BNbO4 (I41/amd): theory against experiment

### Lattice constant a
| source | value | notes |
|---|---|---|
| DFT (PBE) | 6.283 Å | calculated |
| DFT-LDA | 6.173 Å | calculated |
| r2SCAN meta-GGA | 6.238 Å | calculated |
| DFT (PBEsol) | 6.22 Å | calculated |
| experiment | 6.214 Å | diffraction |

### Lattice constant c
| source | value | notes |
|---|---|---|
| r2SCAN meta-GGA | 5.474 Å | calculated |
| DFT (PBEsol) | 5.472 Å | calculated |
| DFT-LDA | 5.444 Å | calculated |
| DFT (PBE) | 5.505 Å | calculated |
| experiment | 5.476 Å | zircon type |

### Density
| source | value | notes |
|---|---|---|
| DFT (PBEsol) | 5.255 g/cm³ | calculated |
| r²SCAN+rVV10 | 5.26 g/cm³ | calculated |
| DFT-LDA | 5.39 g/cm³ | calculated |
| r²SCAN+U | 5.23 g/cm³ | calculated |
| DFT (PBE) | 5.121 g/cm³ | calculated |
| optB86b-vdW | 5.19 g/cm³ | calculated |
| r2SCAN meta-GGA | 5.23 g/cm³ | calculated |
| r²SCAN+D4 | 5.26 g/cm³ | calculated |
| r²SCANh | 5.28 g/cm³ | calculated |
| HSE06 hybrid DFT | 5.29 g/cm³ | calculated |
| experiment | 5.27 g/cm³ | zircon type, X-ray density |

### Volume
| source | value | notes |
|---|---|---|
| r²SCAN+rVV10 | 8.82 Å³/atom | calculated |
| r²SCAN+U | 8.88 Å³/atom | calculated |
| r²SCAN+D4 | 8.83 Å³/atom | calculated |
| DFT-LDA | 8.646 Å³/atom | calculated |
| r²SCANh | 8.79 Å³/atom | calculated |
| SevenNet-l3i5 (machine-learned potential) | 9.227 Å³/atom | calculated |
| r²SCAN+D3(BJ) | 8.819 Å³/atom | calculated |
| AFQMC on the volume (with the RPA's size correction) | 8.8 Å³/atom | calculated |
| AFQMC on the volume (with the RPA's size correction and r²SCAN's curve) | 8.79 Å³/atom | calculated |
| HSE06 hybrid DFT | 8.78 Å³/atom | calculated |
| DFT (PBE) | 9.064 Å³/atom | calculated |
| DFT (PBEsol) | 8.83 Å³/atom | calculated |
| r2SCAN meta-GGA | 8.88 Å³/atom | calculated |
| PET-OMAD-S (machine-learned potential) | 8.846 Å³/atom | calculated |
| experiment | 8.81 Å³/atom | diffraction |